crystal, symmetry, experiment, theory, volume per atom [A^3/atom]
(H₃O)Na₂(HSO₄)(SO₄)·H₂O, "P1, no. 1", NaH3SO5 (Cc): volume 10.83 Å³/atom (diffraction), r2SCAN meta-GGA, 11
Cs₄InCrCl₈, "Cmmm, no. 65", -, r2SCAN+U, 35